Simulation summary

r²SCAN predicts that orthorhombic HfZrN (Cmmm) has a volume per atom of 15.8 Å3/atom. GGA-PBEsol gives cubic NiIn2 (Fm-3m) a volume per atom of 19.2 Å3/atom. In experiments on unstrained HfGeO4 (I41/a), the volume is 10.34 Å³/atom (diffraction). rMS-RPBEl predicts that HfGeO4 (Cmmm) (+2% biaxial strain in the (001) plane) has a volume per atom of 11.5 Å3/atom. PET-MAD-S 1.6 (machine-learned potential) predicts that In4GaAs5 (R3m) has a volume per atom of 27.3 Å3/atom. r2SCAN+SOC predicts that orthorhombic SrAgZn2Ga (Imm2) has a volume per atom of 21.0 Å3/atom. HISS gives rhombohedral Ga3Al2P2Sb3 (R3m) (+1% biaxial strain parallel to (0001)) a volume per atom of 25.3 Å3/atom. PET-OMat-S (machine-learned potential) gives trigonal Ga2B4As3Sb3 (P3m1) (+1% biaxial strain parallel to (0001)) a volume per atom of 19.6 Å3/atom. GGA-PBEsol predicts that orthorhombic PbSiO4 (C222_1) has a volume per atom of 14.8 Å3/atom. GGA-PBEsol predicts that InGa2AsSb2 (P3m1) (-3% biaxial strain in the (10-10) plane) has a volume per atom of 27.5 Å3/atom. GGA-PBEsol gives tetragonal Rb2K2Na4Se3S (I4mm) a volume per atom of 28.7 Å3/atom. Experiment gives IrSi (Pnma) a volume of 13.99 Å³/atom (diffraction). r²SCAN predicts that monoclinic IrSi (iridium monosilicide) (P2_1/c) has a volume per atom of 13.8 Å3/atom. optB86b-vdW gives rhombohedral Hf2ZnN (R-3m) (+2.4% biaxial strain parallel to (0001)) a volume per atom of 15.8 Å3/atom. LDA predicts that tetragonal SrRhGa (P4/nmm) has a volume per atom of 22.2 Å3/atom. vdW-DF3-opt1 predicts that tetragonal Hf2N2O (I4/mmm) has a volume per atom of 17.3 Å3/atom. MACE-MPA-0 (machine-learned potential) predicts that cubic Pd3In (Pm-3m) has a volume per atom of 16.8 Å3/atom. r2SCAN+SOC predicts that YTlGeCl6 (P312) has a volume per atom of 31.7 Å3/atom. HSE12s gives Ca2ZnAl (Cmcm) a volume per atom of 26.0 Å3/atom. SG4 predicts that orthorhombic B5N3PAs (Imm2) has a volume per atom of 8.2 Å3/atom. When ZnAl2O4 (Fd-3m) is measured, the volume is 9.44 Å³/atom (diffraction). HSE predicts that zinc aluminate spinel (Fd-3m) has a volume per atom of 9.4 Å3/atom. r²SCAN gives trigonal HgMg3Se3Te (P3m1) (-2.4% biaxial strain parallel to (11-20)) a volume per atom of 28.0 Å3/atom. BEEF-vdW gives monoclinic TaNbWSi6 (P2) a volume per atom of 14.3 Å3/atom. In the lab, unstrained AgInO2 (R-3m) shows a volume of 14.63 Å³/atom (diffraction). GGA-PBEsol predicts that 3R-silver indium oxide (-0.8% biaxial strain parallel to (11-20)) has a volume per atom of 14.5 Å3/atom. HSE gives tetragonal Ti4NiAg (P4/mmm) a volume per atom of 15.8 Å3/atom. HSE predicts that rhombohedral ordered Si1.5Ge1.5N4 (R-3m) has a volume per atom of 9.0 Å3/atom. PET-OMAD-S (machine-learned potential) predicts that cubic WSe3 (tungsten triselenide) (Pm-3m) (+0.8% biaxial strain parallel to (001)) has a volume per atom of 29.5 Å3/atom. r²SCAN predicts that rhombohedral Rb2ScInBr6 (R-3) has a volume per atom of 36.7 Å3/atom. In the lab, LiYO2 (P21/c) shows a volume of 12.87 Å³/atom (diffraction). HSE gives tetragonal LiYO2 (I41/amd) a volume per atom of 12.7 Å3/atom. PET-OMAD-S (machine-learned potential) predicts that CsLiNiF6 (P312) has a volume per atom of 16.2 Å3/atom. rev-vdW-DF2 gives rhombohedral InGaPAs (R3m) a volume per atom of 24.7 Å3/atom. MACE-MPA-0 (machine-learned potential) gives TaMoSi (Cmcm) a volume per atom of 15.5 Å3/atom. r2SCAN+D3(BJ) gives tetragonal Sr2NbO4 (I4/mmm) a volume per atom of 14.4 Å3/atom. LDA gives cubic NaCaAs (F-43m) a volume per atom of 25.9 Å3/atom.